Simulation summary

Within PET-OMat-S (machine-learned potential), GaInPAs (R3m, #160) is found to have a minimum optical phonon frequency ω<sub>min</sub> at the Γ point (imaginary modes negative) of 53.63 cm⁻¹.
Within MACE-MPA-0+D3(BJ) (machine-learned potential), TiSiO4 (F-43m) is found to have a minimum optical phonon frequency ω<sub>min</sub> at the Γ point (imaginary modes negative) of -76.32 cm⁻¹.
When NaBiS2 (alloy, Fm-3m) is measured, the band gap is 1.4 eV (nanostructure, optical absorption). Within rev-vdW-DF2, NaBiS<sub>2</sub> (sodium bismuth sulfide) (R-3m, #166) is found to have a calculated E<sub>gap</sub> of 1.45 eV.
Within PW91, InCu (P4/mmm, #123) is found to have a calculated E<sub>gap</sub> of 0.00 eV.
RuNbO4 (Cmmm) (on the lattice of TaNbO4) was studied in PBEsol, where its density of electronic states g(E) within roughly 0.2 eV on either side of the Fermi level equals 0.629 states/eV per atom.
Within PBE, AgKN<sub>2</sub>O<sub>4</sub> (Cm, #8) is found to have a formation energy of -0.55 eV atom⁻¹.
Within revTPSS, V<sub>5</sub>CN<sub>4</sub> (I4/m, #87) (remark: doubtful: it includes the strain energy of another functional's geometry) is found to have a formation energy of -0.95 eV atom⁻¹.
Cd3S2Te (P3m1) (-3% biaxial strain in the (0001) plane) was studied in PBE, where its minimum optical phonon frequency ω<sub>min</sub> at the Γ point (imaginary modes negative) equals 22.87 cm⁻¹.
As measured, LiH (Fm-3m) has an electronic permittivity of 3.6 (table mostly at 300 K) and a refractive index of 1.9847 (at 589.2 nm, 298 K, prism refraction). Within PBEsol, rock-salt lithium hydride is found to have a mean clamped-ion dielectric constant of 4.717, a mean long-wavelength refractive index of 2.172 and an optical anisotropy Δn (n<sub>e</sub> − n<sub>o</sub>) of 0.000.
TeO<sub>2</sub>Se (P4/mmm, #123) was studied in PBE, where its formation energy equals -0.12 eV atom⁻¹.
ordered ZnSe<sub>0.5</sub>Te<sub>0.5</sub> (P3m1, #156) (+4.5% shear strain between [11-20] and [1-100]) was studied in Stillinger-Weber (force field) (remark: without LO-TO splitting), where its top zone-centre optical mode equals 315 cm⁻¹.
TiSi (titanium monosilicide) (Cmmm, #65) (+3% biaxial strain in the (001) plane, other dimensions held) was studied in r2SCAN, where its density of electronic states g(E) within roughly 0.2 eV on either side of the Fermi level equals 0.548 states/eV per atom, its strain energy equals 22.66 meV per atom and its mean in-plane stress (negative in compression) equals 7.911 GPa.
InGa2AlO6 (Cm) (at 3 GPa) was studied in PW91, where its calculated E<sub>gap</sub> equals 1.87 eV.
Within SevenNet-0 (machine-learned potential), W<sub>2</sub>TiTa (F-43m, #216) (remark: without LO-TO splitting) is found to have a top zone-centre optical mode of 186 cm⁻¹.
Within PET-MAD-S 1.6 (machine-learned potential), Ga<sub>3</sub>Al<sub>3</sub>Sb<sub>3</sub>Bi<sub>2</sub>As (Cm, #8) (at 4.5 GPa) is found to have a cell volume per atom of 26.8 Å^3/atom.
Sr3ZrSn2O9 (Cmmm) was studied in r²SCAN+rVV10 (remark: doubtful), where its directionally averaged hole effective mass (harmonic mean) equals 1.156 m₀.